Calculated properties

## AlGaTi2 [No. 65], neutral missing gallium atom, 32 atoms per supercell, pure elements as reference
DFT (LDA) results
E_f: 2.87 eV

## Ga4Al2P3SbAs2 [Cm]
GW (G₀W₀@PBE) results
computed bandgap energy: 1.28 eV

## eta-Zn2Mg(10-10) surface, thickness t = 8.9 Å
DFT (LDA) results
remark: doubtful: it includes the strain energy of another functional's geometry
surface energy per unit area: 1.36 J/m2

## FeB-type NiY(001) surface, thickness t = 5.4 Å
DFT-PBE results
remark: doubtful: it includes the strain energy of another functional's geometry
surface energy per unit area: 1.23 J/m2

## W3S4Se2 [No. 8], neutral tungsten-on-selenium antisite (site 2 of 2), 27-site supercell
rev-vdW-DF2 results
cell spin magnetic moment: 1.999 Bohr magnetons
largest local magnetic moment (spin contribution): 1.314 Bohr magnetons

## HfZrO4 [I41/a], N substituting for O, 6.25% N
DFT (r2SCAN) results
computed widest band gap in the vicinity of the Fermi level: 1.917 eV
computed HOMO-LUMO gap: 1.917 eV

## alpha-zirconium monosilicide [No. 62], tungsten atom occupying a zirconium lattice site, x_W = 6.25%
DFT-PBEsol results
density of states N(E) averaged over approximately E_F ± 0.4 eV: 0.340 states/eV per atom

## Ti3Hf2CN4 [No. 160], neutral nitrogen-on-carbon antisite, 40-site supercell
DFT (r2SCAN) results
mean outward relaxation of the nearest neighbours around the defect: 0.013 angstrom
greatest distance moved by any host atom: 0.026 angstrom

## ullmannite (nickel antimony sulfide), neutral missing sulfur atom, 24 atoms per supercell, pure elements as reference
DFT (LDA) results
remark: doubtful: it includes the strain energy of another functional's geometry
E_f: 2.56 eV

## Ga4B2P5Sb [No. 156], neutral phosphorus-on-boron antisite (site 2 of 2), 36-site supercell
DFT-PBE results
density of states N(E) averaged over approximately E_F ± 0.4 eV: 0.134 states/eV per atom

## Al3ScN4 [No. 215]
hybrid DFT (HSE06) results
computed bandgap energy: 4.49 eV

## Pt3SSe5 [No. 8], antimony atom occupying a selenium lattice site (site 5 of 5), site fraction 1/15
PET-OMAD-S (machine-learned potential) results
remark: doubtful: it includes the strain energy of another functional's geometry
substitution energy: -0.15 eV

## SnZrHf2O8 [No. 47]
vdW-DF results
computed widest band gap in the vicinity of the Fermi level: 2.358 eV
computed HOMO-LUMO gap: 2.358 eV

## CdMg4S5 [No. 119]
PW91 results
remark: doubtful
hole conductivity effective mass (directional harmonic mean): 0.754 m0

## Ga3AlP4 [No. 215]
GFN1-xTB (tight binding) results
cell volume per atom: 22.2 Å3/atom

## Ag2CO3 [P21/m], (001) surface, 9.8 Å film
DFT-PBEsol results
ionization energy: 6.15 eV

## ScAlN2 [P3m1], Se substituting for N (site 2 of 6), 1 in 18
DFT (r2SCAN) results
cell parameter a: 3.324 angstrom
c lattice constant: 16.04 angstrom
average bond length at the dopant site (4 nearest neighbors): 2.516 angstrom
volumetric strain based on volume per atom: 3.338 %

## Sn2SSe(100) surface [No. 31], thickness t = 6.2 Å
DFT (LDA) results
electron affinity (EA): 4.58 eV

## CaPbTi2O5S [Amm2]
r2SCAN+rVV10 results
remark: doubtful
hole conductivity effective mass (directional harmonic mean): 0.933 m0

## Ge2Sb2SeS4 [No. 8]
DFT-PBE results
remark: doubtful: it includes the strain energy of another functional's geometry
formation energy from the elements: -0.21 eV/atom

## GaInSc2N4 [No. 166], neutral missing scandium atom, 32-site supercell
DFT (r2SCAN) results
remark: doubtful
cell spin magnetic moment: 2.989 Bohr magnetons

## AgLiCl2 [No. 166]
DFT-PBEsol results
cell volume per atom: 18.4 Å3/atom

## K2Ag8Te3Se3 [Pmm2]
DFT-PBEsol results
cell parameter a: 4.289 angstrom
b-axis length: 10.50 angstrom
c lattice constant: 8.681 angstrom
density: 6.629 g/cm³
average nearest-neighbor distance ⟨d_NN⟩: 2.787 angstrom
mean nearest-neighbour (NN) distance of potassium for a coordination number of 4: 3.439 angstrom

## Cs2GeI6(111) surface [No. 225], thickness t = 19.6 Å
DFT-PBE results
remark: doubtful: it includes the strain energy of another functional's geometry
surface energy per unit area: 0.03 J/m2

## In6NP5 [P2], neutral In vacancy (next to 1 N), 24-atom cell
B3LYP results
computed widest band gap in the vicinity of the Fermi level: 0.407 eV
computed HOMO-LUMO gap: 0.000 eV

## CuAu-type PtNi(110) surface, thickness t = 11.5 Å
DFT-PBE results
work function Φ: 5.27 eV

## CuCoAl2 [P4/mmm]
DFT (LDA) results
computed bandgap energy: 0.00 eV

## WMoSe2S2 [P-6m2], neutral W-on-Se antisite, 24-atom cell
rev-vdW-DF2 results
mean outward relaxation of the nearest neighbours around the defect: -0.053 angstrom
greatest distance moved by any host atom: 0.072 angstrom

## NbSiC2 [R3m], (11-20) surface, 6.4 Å film
DFT-PBEsol results
surface energy per unit area: 1.94 J/m2

## zinc-blende magnesium selenide(110) surface [No. 216], thickness t = 4.2 Å
DFT-PBE results
computed min. direct gap: 3.201 eV
experiment: bulk MgSe (zinc blende, F-43m): band gap 4.05 eV (300 K)

## AlY2Si2 [No. 71]
DFT (r2SCAN) results
cell parameter a: 4.078 angstrom
b-axis length: 5.698 angstrom
c lattice constant: 8.753 angstrom
experiment: a = 4.05, b = 5.748, c = 8.663 Å (single crystal, single-crystal X-ray diffraction, on the paper's own axes)

## Sn2CGe [Pmn21]
DFT-PBEsol results
cell volume per atom: 21.4 Å3/atom